Calculated properties

When hexagonal Ru3Re in P63/mmc is calculated with PBEsol, the C44 is 218.2 GPa, the Poisson's ratio (Hill) is 0.245, the polycrystalline longitudinal elastic wave velocity vl is 6.652 km s⁻¹, the isotropic aggregate VS is 3.866 km s⁻¹ and the Debye temperature from elastic wave velocities is 535.3 K.
When TbMnSb2 in P4/nmm is calculated with PET-OMat-S (machine-learned potential), the frequency of the lowest Γ-point optical mode (negative values denote imaginary frequencies) is 56.22 1/cm.
We ran PBEsol on tetragonal Cr8NbTaHf2 in P-4m2 and found that its bulk modulus B is 230 GPa.
When monoclinic Ga5InAl2As7Sb in Pm is calculated with r2SCAN, the unit cell dimension a is 7.083 Å, the lattice parameter b is 4.088 Å, the cell length c is 13.61 Å, the mass density is 4.982 g/cc, the average distance from each atom to its closest neighbor is 2.479 Å and the conventional unit cell angle β is 100.2 °.
We ran SOGGA on tetragonal AlCr7 in I4/mmm and found that its DOS within ~0.2 eV of EF is 0.755 states/eV per atom.
As measured, unstrained Al4CO4 (orthorhombic) has a refractive index of 1.985 (at 589 nm, least principal value). We ran GW (G0W0 from r²SCAN) on orthorhombic aluminum tetraoxycarbide in Cmc21 ([010], [100] shear strain component = +6.75%) and found that its absorption edge at α = 10 μm⁻¹ is 6.934 eV, its reflectivity at 589 nm is 6.806 %, its real refractive index (589 nm) is 1.706, its 589 nm extinction coefficient is 0.000, its real refractive index (193 nm) is 2.030 and its 193 nm extinction coefficient is 0.079.
We ran MACE-MPA-0 (machine-learned potential) on Li5PS in P4/mmm and found that its volume is 14.4 Å3/atom.
When Rb2K2AgAuP2 in Pm (-1.5% biaxial strain in the (010) plane) is calculated with HSE06, the unit cell dimension a is 6.261 Å, the lattice parameter b is 12.58 Å, the cell length c is 6.264 Å, the mass density is 4.302 g/cc, the average distance from each atom to its closest neighbor is 2.889 Å and the d_min(Ag–first shell) is 2.438 Å.
When TaMn4Al3 in P4/mmm is calculated with PBEsol (remark: doubtful: the cell is unstable against strain in DFT), the Hill shear modulus is 82.60 GPa, the Hill-averaged Young's modulus is 215.1 GPa, the C11 is 256.6 GPa, the C12 is 156.5 GPa, the C13 is 136.2 GPa and the C33 is 259.6 GPa.
We ran PBEsol on tetragonal Al2Ga3As2Sb3 in I-4m2 and found that its C33 is 88.24 GPa, its C44 is 41.74 GPa, its Poisson's ratio (Hill) is 0.260, its hardness (Vickers, empirical estimate) is 5.039 GPa, its polycrystalline longitudinal elastic wave velocity vl is 4.578 km s⁻¹ and its isotropic aggregate VS is 2.609 km s⁻¹.
When Ni3Cu2Co2 in C2/m is calculated with WC, the net magnetic moment μ is 0.67 Bohr magnetons per atom.
When unstrained SiSe2 (Ibam) is measured, the volume is 28.25 Å³/atom (diffraction). We ran r²SCAN+D3(BJ) on orthorhombic silicon diselenide ((001) in-plane biaxial strain of -1.5%) and found that its volume is 27.1 Å3/atom.
We ran PET-OMat-S (machine-learned potential) on tetragonal Co2RhFe in P4/mmm and found that its frequency of the lowest Γ-point optical mode (negative values denote imaginary frequencies) is 141.9 1/cm.
When tetragonal Al6MnLa in P4/mmm (↑↓↑↓ spin stacking of (100) planes) is calculated with r2SCAN, the volume is 19.6 Å3/atom.
When Cu2Ga4AsPSe4 in C222 is calculated with PET-OMAD-S (machine-learned potential), the volume is 21.4 Å3/atom.
We ran TASK on rhombohedral Be2SrNa2F8 in R-3m and found that its theoretical smallest direct gap is 10.97 eV.
We ran EAM (force field) on orthorhombic CuCo3 in Pmmn and found that its volume is 11.3 Å3/atom.
When tetragonal tellurium tetraiodide in I41/amd is calculated with rSCAN, the electron effective mass m* is 1.13 m₀.
We ran LDA on tetragonal SnCaS2 in P4/mmm (remark: doubtful: it includes the strain energy of another functional's geometry) and found that its E_form is -1.44 eV atom⁻¹.
When orthorhombic Ni2GeSi in Pmc21 (under uniaxial strain of +1.6% in the [100] direction) is calculated with r2SCAN, the largest Ni–ligand distance in the first coordination shell is 2.751 Å.
When MnAl2SnO6 in R3 is calculated with PBEsol, the volume is 10.0 Å3/atom.
We ran rev-vdW-DF2 on orthorhombic RuUB4 in Cmmm (under uniaxial strain of +1% in the [001] direction) and found that its DOS within ~0.4 eV of EF is 0.975 states/eV per atom.
When monoclinic PdNb2Te4 in C2/m is calculated with PBEsol, the bulk modulus B is 87 GPa.
We ran PET-OMat-S (machine-learned potential) on orthorhombic CdAl5 in Pmma and found that its E_form is 0.12 eV atom⁻¹.
We ran mTASK on trigonal KCsTeSe in P3m1 (under uniaxial strain of -1.2% in the [11-20] direction) and found that its directionally averaged hole effective mass (harmonic mean) is 2.884 m₀.
When orthorhombic Pt5Co6Ti in Cmmm is calculated with AM05 (remark: doubtful: it includes the strain energy of another functional's geometry), the E_form is -0.16 eV atom⁻¹.
When orthorhombic Al2SnGeP4 in Amm2 (Amm2 atomic arrangement with 0% mixed pairs) is calculated with PBEsol, the E_form is -0.17 eV atom⁻¹.
We ran PBEsol on Cd2Nb2O7 in C2/m (on the lattice of Mg2Nb2O7) and found that its theoretical band-gap energy is 3.00 eV.
We ran HSE06 on MnCoNbSi2 in I-4m2 (on the lattice of MnCoZrSi2) and found that its DOS within ~0.2 eV of EF is 0.244 states/eV per atom, its spin polarization near the Fermi level is -47.13 % and its maximum site-projected spin moment is 3.414 Bohr magnetons.
When tetragonal CdGaFe6 in P4/mmm is calculated with PET-OMat-S (machine-learned potential) (remark: without LO-TO splitting), the highest optical phonon frequency at Γ is 264 1/cm.
When SiO2 (amorphous) is measured, the electron mass is 0.5 m_e (film, tunnelling effective mass, thermally grown thin oxide, Fowler-Nordheim tunnelling). We ran SCAN+rVV10 on beta-cristobalite SiO2 in I-42d (+2.4% biaxial strain in the (100) plane) and found that its electron effective mass m* is 0.56 m₀.
When bcc strontium is calculated with r2SCAN, the DOS within ~0.2 eV of EF is 1.563 states/eV per atom and the avg. Fermi velocity vF is 2.863 10⁵ m/s.